According to DFT-r2SCAN, Li2BeSn in F-43m, No. 216 has a compression modulus of 52 GPa. At the SevenNet-0 (machine-learned potential) level, MgRuCo2C in P4/mmm (-1.5% biaxial strain in the (001) plane) shows a cell volume per atom of 11.4 Å^3/atom. At the PBEsol+DMFT level, FeRuPd2 in P3m1, No. 156 shows a highest long-lived on-site d-electron moment in the paramagnetic (PM) phase of 1.878 μB and a max. instantaneous d moment of 2.466 μB. At the PET-OMat-S (machine-learned potential) level, SrLaFeSnO6 in Pc, No. 7 (remark: not the ground state) shows a compression modulus of 149 GPa. At the DFT-HSE06 level, CsRb3Mn2Sb4 in Amm2 shows a highest spin moment of any atom of 4.086 μB. According to PET-OMat-S (machine-learned potential), GdRhGa in Cmcm, No. 63 (remark: without LO-TO splitting) has a highest-frequency Γ mode without LO–TO splitting of 195 cm⁻¹. At the r²SCAN-L level, KRb3I4 in Cmmm shows a m_h* (harmonic average over directions) of 1.228 m₀. At the DFT-PBEsol level, palladium monotelluride in P6_3mc, No. 186 shows a cell volume per atom of 25.4 Å^3/atom. Measurements on PdTe (P63/mmc) find a volume of 21.17 Å³/atom (diffraction). According to EAM (force field), PdPt4 in C2/m has a Voigt–Reuss–Hill shear modulus of 64.04 GPa, a Young's modulus (Voigt–Reuss–Hill average) of 178.6 GPa, a Poisson's ratio (Voigt–Reuss–Hill average) of 0.395, a speed of sound (longitudinal, polycrystalline) of 4.321 km s⁻¹, a shear sound speed (polycrystalline) of 1.802 km s⁻¹ and a Debye temperature (elastic) of 246.4 K. According to DFT-HSE06, CaAg2GeS4 in I-42m (-0.5% uniaxial strain along [001]) has a calculated band gap of 1.09 eV. According to PBEsol+D3, copper zinc germanium sulfide in Ama2, No. 40 (remark: doubtful: the gap is so narrow that the bands may be inverted) has an electron band mass of 0.09 m₀. According to PBEsol+U, CaCuO2 in P2_1/m, No. 11 has a DOS near E_F (about ±0.2 eV) of 0.239 states/eV per atom. According to B1WC, Sr2As2O2Se3 in C2/m, No. 12 has a calculated E_g^dir of 1.731 eV. At the DFT-PBEsol level, a sheet of TiSnTeS3 (remark: doubtful: differences from other cells or methods may come from unequal k-meshes, smearings or other settings) shows an average in-plane Young's modulus of the sheet of 57.87 N/m. At the rVV10 level, Ge6H16O4P2 in P-1, No. 2 shows a theoretical density of 2.573 g cm⁻³, an avg. NN distance r_NN of 1.448 Å, a cell parameter a of 5.132 Å, a b of 7.080 Å, a unit-cell edge length c of 10.76 Å and an average Ge-site bond length (2 nearest neighbors) of 1.545 Å. At the DFT-HSE06 level, Sc6SnGeN in F-43m, No. 216 (remark: doubtful: it includes the strain energy of another functional's geometry) shows a heat of formation of -0.85 eV per atom. According to DFT-PBEsol, In3GaNAs3 in R3m, No. 160 has a heat of formation of 0.09 eV per atom. At the DFT-HSE06 level, CaMg5As4 in P-3m1, No. 164 (-1% isotropic strain within the (0001) plane) shows a lattice strain Δd/d_0 of the (0001) planes of 0.573 %. At the DFT-PBEsol level, K4AuI2Cl in Imma, No. 74 shows an electron band mass of 0.76 m₀. At the HSEsol level, BaAu3Cu2 in P6/mmm (on the lattice of BaPt3Cu2) shows a calculated band gap of 0.00 eV. At the BLYP level, Pt in Fm-3m (-1.2% uniaxial strain along [001]) shows a calculated band gap of 0.00 eV. As measured, unstrained Pt (Fm-3m) has a band gap of 0 eV (a metal, no gap). At the DFT-PBEsol level, Al2B2P3Sb in R3m, No. 160 shows a heat of formation of -0.14 eV per atom. At the r²SCAN+D3(BJ) level, TaNb3S8 in Imm2, No. 44 (at a pressure of 3 GPa) shows a DOS near E_F (about ±0.4 eV) of 0.646 states/eV per atom. At the DFT-HSE06 level, lithium antimonate in R-3c, No. 167 shows a calculated E_g^dir of 3.993 eV and a m_h* (harmonic average over directions) of 2.106 m₀.